First-principles data

Task: estimate the HSE06 result for monoclinic Hf₂N₂O [C2/m, No. 12].
Answer: V/N 14 Å³/atom

Q: What does HSE06 give for monoclinic ordered Hg₀.₂₅Zn₀.₇₅Se₀.₂₅Te₀.₅S₀.₂₅ [Pm, No. 6]?
A: The calculated E_gap is 1.0 eV.

Q: What does AM05 give for cubic KLi₂Sb [Fm3̄m, No. 225]?
A: The V/N is 23 Å³/atom.

Task: estimate the HSE06 result for tetragonal BaAuIn₃ [I4mm, No. 107] (remark: without LO-TO splitting).
Answer: ω_max(Γ) 146 cm⁻¹

Measurements on Te (P3221) find a highest zone-centre phonon of 141 cm⁻¹ (Raman at room temperature).
Task: estimate the PET-OMAD-S (machine-learned potential) result for rhombohedral Te [R3̄, No. 148] (remark: without LO-TO splitting).
Answer: ω_max(Γ) 125 cm⁻¹

Q: What does vdW-DF3-opt1 give for cubic Si [Ia3̄, No. 206] (uniaxially strained by -1.2% along [111])?
A: The strain-induced change in total energy is 1.313 meV/atom and the stress along the uniaxial loading direction (positive for tension) is -1.911 GPa.

Q: What does HISS give for rhombohedral Pb₂CdSnTe₄ [R3m, No. 160] (uniaxially strained by -1% along [0001])?
A: The V/N is 32 Å³/atom.

Task: estimate the PBEsol+SOC result for MnFe2Ga3 [Cmmm].
Answer: average DOS within approximately ±0.4 eV of the Fermi level 0.649 states/eV per atom, largest local spin magnetic moment μ_spin 2.769 μB and maximum absolute local orbital moment 0.065 μB

Task: estimate the r2SCAN+SOC result for orthorhombic TaMo [Imma, No. 74].
Answer: average DOS within approximately ±0.2 eV of the Fermi level 0.557 states/eV per atom and average Fermi velocity 6.112 10⁵ m/s

Q: What does HSEsol give for orthorhombic In₇N₃As₃Sb [Imm2, No. 44]?
A: The calculated E_gap is 0.0 eV.

Task: estimate the HSE06 result for Ba2Bi2O5 [P21/c].
Answer: lowest zone-centre optic mode frequency (negative when imaginary) 41.02 cm⁻¹

Experimentally, MgTe (P63mc) at ambient pressure has a volume of 33.00 Å³/atom (diffraction).
Task: estimate the PBEsol result for rhombohedral MgTe [R3m, No. 160] (at 0.5 gigapascals).
Answer: V/N 33 Å³/atom

Task: estimate the r2SCAN result for orthorhombic Zr₂TiC₃ [Immm, No. 71].
Answer: V/N 12 Å³/atom

Q: What does PET-OMAD-S (machine-learned potential) give for orthorhombic Ga₅P₃Se₃ [Pmm2, No. 25]?
A: The Hill-averaged shear modulus G_H is 31.48 GPa, the aggregate Young's modulus Y (VRH) is 78.77 GPa, the Poisson's ratio from the Hill-averaged bulk and shear moduli is 0.251, the polycrystalline longitudinal elastic wave velocity v_l is 4.510 km/s, the polycrystalline transverse sound velocity is 2.601 km/s and the Θ_D (elastic) is 306.8 K.

Task: estimate the PBEsol result for trigonal ordered Ga₀.₅Al₀.₅P [P3m1, No. 156].
Answer: V/N 20 Å³/atom

Q: What does HSE06 give for monoclinic Ca₂Bi₂O₇ [C2/m, No. 12]?
A: The calculated E_gap is 2.6 eV.

Task: estimate the PET-MAD-S 1.6 (machine-learned potential) result for cubic RbCaCl₃ [Pm3̄m, No. 221].
Answer: lowest zone-centre optic mode frequency (negative when imaginary) 23.66 cm⁻¹

Task: estimate the SOGGA11 result for orthorhombic Hg₂ZnSeTe₂ [Imm2, No. 44] (uniaxial [100] strain of -3.6%, laterally clamped) (remark: without LO-TO splitting).
Answer: ω_max(Γ) 179 cm⁻¹

Q: What does vdW-DF-cx give for RbScGeBr2Cl4 [C2]?
A: The RbScGeCl₆–RbScGeBr₆ mixing energy (P312 endmembers as reference) is -3.121 meV/atom.

Q: What does LAK give for orthorhombic TaWZr₂C₄ [Pmm2, No. 25]?
A: The V/N is 12 Å³/atom.

Task: estimate the SevenNet-l3i5 (machine-learned potential) result for tetragonal B₄PAsSb₂ [I4̄2m, No. 121].
Answer: elastic tensor component C44 93.08 GPa, Poisson's ratio from the Hill-averaged bulk and shear moduli 0.270, Vickers hardness predicted by an empirical model 11.33 GPa, polycrystalline longitudinal elastic wave velocity v_l 6.661 km/s, polycrystalline transverse sound velocity 3.740 km/s and Θ_D (elastic) 500.4 K

Task: estimate the PET-OMat-S (machine-learned potential) result for SrNiZn2 [R3m].
Answer: lowest zone-centre optic mode frequency (negative when imaginary) 65.55 cm⁻¹

Task: estimate the MS-PBEl result for hexagonal SrPdNi₄ [P6̄m2, No. 187].
Answer: average DOS within approximately ±0.2 eV of the Fermi level 0.785 states/eV per atom, spin polarization P close to the Fermi level -63.69 % and largest local spin magnetic moment μ_spin 0.657 μB

Q: What does PBEsol give for rhombohedral CaIrGe₂ [R3̄m, No. 166] (keeping the SrIrGe₂ lattice)?
A: The mean nearest-neighbor separation is 2.679 angstrom and the mean distance d_avg of the 6 nearest atoms from the Ca site is 3.078 angstrom.